Calculated properties

crystal	space group	theory	formation energy from the elements [eV/atom]	lab value
aragonite-type SrCO3	-	r2SCAN+rVV10	-2.51	formation enthalpy -2.5291 eV/atom (298 K)
La3Ca3Sb4	No. 129	r2SCAN meta-GGA	-1.25	-
Pb2CdSr3	No. 164	DFT (PBE)	-0.49	-
Cu2GeSe3	No. 157	r2SCAN meta-GGA	-0.21	Cu2GeSe3 (Cc): formation enthalpy -173.9 kJ/mol (powder, 298 K, EMF with a solid Cu+ electrolyte)